Calculated properties

InCl(100) [No. 63] (t_film = 4.3 Å) was studied in r²SCAN, where its calculated energy gap equals 2.90 eV. HfO2(100) [No. 137] (t_film = 7.1 Å) was studied in GGA-PBE (remark: doubtful: it includes the strain energy of another functional's geometry), where its surface energy equals 1.04 J m⁻². Within HSE06@PBE, a sheet of WSSe [R3m] (3 layers) is found to have a calculated energy gap of 0.98 eV. In the lab, WSSe (R3m) shows an optical gap of 1.77 eV (film, 1 layer, 295 K, micro-photoluminescence peak). Within r²SCAN, ordered InP0.5Sb0.5(11-20) [No. 160] (t_film = 6.6 Å) (remark: doubtful: it includes the strain energy of another functional's geometry) is found to have a surface energy of 0.52 J m⁻². Within GGA-PBE, Co4Al3Fe [No. 229] is found to have a N(E) within ~0.4 eV of E_F of 0.481 states/eV per atom, a spin polarization near the Fermi level of 26.08 %, a G_Hill of 85.30 GPa, an E_Hill of 221.9 GPa, a highest spin magnetic moment among all atomic sites of 2.672 μB and an excess enthalpy over a mechanical mixture of Pm-3m CoFe and Pm-3m CoAl of 6.957 meV per atom. rock-salt ZrN was studied in rSCAN (remark: doubtful: it includes the strain energy of another functional's geometry), where its heat of formation equals -1.97 eV/atom. When ZrN (Fm-3m) is measured, the formation enthalpy is -365.3 kJ/mol (298 K, NIST-JANAF thermochemical tables). Within LDA, bcc Na is found to have a K_0 of 9 GPa. In experiments on it, the bulk modulus is 6.8 GPa (experimental value quoted from Kittel's table). Within HSE06@PBE, a free-standing 2D crystal of Bi2SbAsSeTe5 [No. 6] (1 monolayer) is found to have an ionisation energy of 5.19 eV.